First-principles data

Ge3Ni7 in C2/m
functional: anisotropic Eliashberg theory in r2SCAN
Tc within anisotropic Migdal-Eliashberg theory at the r2SCAN level: 0.0 K

Zr4AlN2 in Cmcm
functional: anisotropic Eliashberg theory in r2SCAN
Tc within anisotropic Migdal-Eliashberg theory at the r2SCAN level: 0.6 K

N2Ti4Zn in Cmcm
functional: anisotropic Eliashberg theory in r2SCAN
Tc within anisotropic Migdal-Eliashberg theory at the r2SCAN level: 0.0 K

In2N3Zr5 in R-3m
functional: anisotropic Eliashberg theory in r2SCAN
Tc within anisotropic Migdal-Eliashberg theory at the r2SCAN level: 1.8 K

GeSc6Se5 in C2/m
functional: anisotropic Eliashberg theory in r2SCAN
Tc within anisotropic Migdal-Eliashberg theory at the r2SCAN level: 0.2 K

Ge2LaTc2 in C2/m
functional: anisotropic Eliashberg theory in r2SCAN
Tc within anisotropic Migdal-Eliashberg theory at the r2SCAN level: 0.9 K

HfSiW in Pnma
functional: anisotropic Eliashberg theory in r2SCAN
Tc within anisotropic Migdal-Eliashberg theory at the r2SCAN level: 0.0 K

PrRe2Si2 in Imma
functional: anisotropic Eliashberg theory in r2SCAN
Tc within anisotropic Migdal-Eliashberg theory at the r2SCAN level: 0.0 K

AlLuPt in P-62m
functional: anisotropic Eliashberg theory in r2SCAN
Tc within anisotropic Migdal-Eliashberg theory at the r2SCAN level: 0.3 K

MgTi3N4 in Pm-3m
functional: anisotropic Eliashberg theory in r2SCAN
Tc within anisotropic Migdal-Eliashberg theory at the r2SCAN level: 4.7 K

Hf3NbC2N2 in R-3m
functional: anisotropic Eliashberg theory in r2SCAN
Tc within anisotropic Migdal-Eliashberg theory at the r2SCAN level: 8.7 K

AcSi3 in P63/mmc
functional: anisotropic Eliashberg theory in r2SCAN
Tc within anisotropic Migdal-Eliashberg theory at the r2SCAN level: 3.5 K

MoTa3 in Immm
functional: anisotropic Eliashberg theory in r2SCAN
Tc within anisotropic Migdal-Eliashberg theory at the r2SCAN level: 2.1 K

LaRh2Si2 in I4/mmm
functional: anisotropic Eliashberg theory in r2SCAN
Tc within anisotropic Migdal-Eliashberg theory at the r2SCAN level: 1.1 K

Hf3ZrN4 in P-6m2
functional: anisotropic Eliashberg theory in r2SCAN
Tc within anisotropic Migdal-Eliashberg theory at the r2SCAN level: 0.0 K

Hf3Sc in Cmcm
functional: anisotropic Eliashberg theory in r2SCAN
Tc within anisotropic Migdal-Eliashberg theory at the r2SCAN level: 0.0 K

rock-salt tin arsenide in Fm-3m
functional: anisotropic Eliashberg theory in r2SCAN
Tc within anisotropic Migdal-Eliashberg theory at the r2SCAN level: 1.6 K
experiment: superconducting temperature = 3.6 K (roughly, from the resistivity, on a crystal)

ZrTi3N4 in Cmmm
functional: anisotropic Eliashberg theory in r2SCAN
Tc within anisotropic Migdal-Eliashberg theory at the r2SCAN level: 13.3 K

Er2Ir3Sn5 in Cmc21
functional: anisotropic Eliashberg theory in r2SCAN
Tc within anisotropic Migdal-Eliashberg theory at the r2SCAN level: 0.2 K

Ag3Pt in Pm-3m
functional: anisotropic Eliashberg theory in r2SCAN
Tc within anisotropic Migdal-Eliashberg theory at the r2SCAN level: 0.0 K

AgCu4Zr in F-43m
functional: anisotropic Eliashberg theory in r2SCAN
Tc within anisotropic Migdal-Eliashberg theory at the r2SCAN level: 1.4 K

Cs2K in I4/mmm
functional: anisotropic Eliashberg theory in r2SCAN
Tc within anisotropic Migdal-Eliashberg theory at the r2SCAN level: 0.0 K

RuTm2Zn3 in R-3m
functional: anisotropic Eliashberg theory in r2SCAN
Tc within anisotropic Migdal-Eliashberg theory at the r2SCAN level: 0.4 K

In2Pr3Sn3 in Cmcm
functional: anisotropic Eliashberg theory in r2SCAN
Tc within anisotropic Migdal-Eliashberg theory at the r2SCAN level: 0.0 K

sudburyite (palladium antimonide) in P63/mmc
functional: anisotropic Eliashberg theory in r2SCAN
Tc within anisotropic Migdal-Eliashberg theory at the r2SCAN level: 1.2 K
experiment: superconducting temperature = 1.5 K (B8_1)

LiO5Sc4 in I4/m
functional: anisotropic Eliashberg theory in r2SCAN
Tc within anisotropic Migdal-Eliashberg theory at the r2SCAN level: 2.2 K

AlRh3Sm3 in Cmcm
functional: anisotropic Eliashberg theory in r2SCAN
Tc within anisotropic Migdal-Eliashberg theory at the r2SCAN level: 0.2 K

HfZr3 in P63/mmc
functional: anisotropic Eliashberg theory in r2SCAN
Tc within anisotropic Migdal-Eliashberg theory at the r2SCAN level: 0.7 K

hafnium diarsenide in Pnma
functional: anisotropic Eliashberg theory in r2SCAN
Tc within anisotropic Migdal-Eliashberg theory at the r2SCAN level: 0.0 K

AlCo3Zr3 in Cmcm
functional: anisotropic Eliashberg theory in r2SCAN
Tc within anisotropic Migdal-Eliashberg theory at the r2SCAN level: 0.9 K

RuZn5 in Immm
functional: anisotropic Eliashberg theory in r2SCAN
Tc within anisotropic Migdal-Eliashberg theory at the r2SCAN level: 0.0 K

Ba12Pd5Cu in C2/m
functional: anisotropic Eliashberg theory in r2SCAN
Tc within anisotropic Migdal-Eliashberg theory at the r2SCAN level: 0.0 K